Simulation summary

According to HSE06, Cs2SrO4 (space group No. 122) has a computed electronic band gap of 4.3 eV.
According to r²SCAN+rVV10, Cs2CaScI6 (cesium calcium scandium iodide) (space group No. 44) has a mass fraction released as I in the first step of 22.8 %.
At the r²SCAN+rVV10 level, InCuTeS (space group No. 24) shows a net spin moment of 0.0 μB per atom.
According to r²SCANh, Cs3TaS4 (cesium tantalum sulfide) (space group No. 62) has a net spin moment of 0.0 μB per atom.
At the r²SCAN level, intermetallic LaMgCu2 (space group No. 166) shows a net spin moment of 0.0 μB per atom.
At the r²SCAN level, K4PbO3 (space group P21) shows a density of 3.97 g cm⁻³, a formation energy ΔE_cp relative to the most competing phases of 30 meV atom⁻¹ and a cohesion energy of 3.18 eV per atom.
At the r²SCAN with independent particles and HSE06's gap level, Lu2MgTiO6 (space group P21/c) (gap: HSE06, wavelength: 589, thickness: 500) shows an ion-clamped dielectric constant within the independent-particle approximation (IPA) of 4.30.
At the PBE level, sodium selenite (space group No. 173) shows a cell volume per atom of 15 Å³/atom. Experiment gives Na2SeO3 (P21/c) a volume of 14.03 Å³/atom (293 K, diffraction).
According to r²SCAN, Ni2AlO4 (nickel aluminum oxide) (space group No. 227) has a formation energy from the elements of -1.9 eV per atom.
At the r²SCAN level, CuBa2TeO6 (space group No. 12) shows a cell volume per atom of 14 Å³/atom. Experiment gives CuBa2TeO6 (I4/m) a volume of 13.50 Å³/atom (diffraction).
According to DD-RSH-CAM, eitelite Na2MgC2O6 has a computed electronic band gap of 10.0 eV.
At the r²SCAN level, CsAs2F7 (space group No. 12) shows a density of 3.76 g cm⁻³, a formation energy ΔE_cp relative to the most competing phases of 20 meV atom⁻¹ and a cohesion energy of 3.71 eV per atom.